DFT results

r2SCAN meta-GGA predicts that orthorhombic PdTi2Si3 (space group C222) has a V/N of 14.5 A^3/atom.

DFT (PBE) predicts that monoclinic Ag2TeO3 (space group C2/m) (-3% strain applied along the [100] axis) (remark: doubtful: it relaxed to a cell whose proportions differ from the given one's by over 8%) has a V/N of 20.2 A^3/atom. In the lab, unstrained Ag2TeO3 (P21/c) shows a volume of 15.13 Å³/atom (diffraction).

DFT (PBE) gives B2 NiSi a V/N of 11.4 A^3/atom. In the lab, NiSi (Pnma) shows a volume of 12.15 Å³/atom (diffraction).

rev-vdW-DF2 gives tetragonal Sn3MgO4 (space group P4mm) (at p = 0.5 GPa) a V/N of 17.5 A^3/atom.

PBE+U predicts that monoclinic V2O5 (space group P2/m) (at p = 5 GPa) has a V/N of 12.6 A^3/atom. In experiments on V2O5 (Pmmn) at ambient pressure, the volume is 12.91 Å³/atom (diffraction).

SevenNet-l3i5 (machine-learned potential) gives rhombohedral Ni2Co2RuSi10 (space group R-3m) a V/N of 13.4 A^3/atom.

DFT (PBEsol) gives monoclinic RbSO2F (space group P21/m) (+2% equibiaxial strain in (001)) a V/N of 19.7 A^3/atom. When unstrained RbSO2F (P21/m) is measured, the volume is 19.46 Å³/atom (diffraction).

DFT (PBE) predicts that rhombohedral ZrSrN2 (space group R-3m) (-1.6% equibiaxial strain in (0001)) has a V/N of 14.3 A^3/atom.

DFT (PBEsol) predicts that hexagonal InFe2Sb (space group P-6m2) has a V/N of 17.4 A^3/atom.

MACE-MPA-0 (machine-learned potential) predicts that α-cristobalite SiO2 (space group P41212) has a V/N of 15.5 A^3/atom. Experiment gives it a volume of 14.35 Å³/atom (diffraction).

DFT (PBE) predicts that monoclinic Cd3PbSe2Te2 (space group Pm) (-1.6% equibiaxial strain in (010)) has a V/N of 34.7 A^3/atom.

r2SCAN meta-GGA gives tetragonal Nb2ZrN3 (space group P4/mmm) a V/N of 11.2 A^3/atom.

DFT-LDA gives tetragonal In2CuAgPt4 (space group P4/mmm) (-1.5% strain applied along the [110] axis) a V/N of 15.4 A^3/atom.

DFT (PBE) gives YCd4PO4 (space group P4/mmm) (+0.8% biaxial strain in the (001) plane) a V/N of 17.1 A^3/atom.

r2SCAN+rVV10+SOC predicts that PbMgSeTe (space group R3m) has a V/N of 32.2 A^3/atom.

DFT (PBEsol) predicts that hexagonal SnSiC2 (space group P63mc) has a V/N of 13.1 A^3/atom.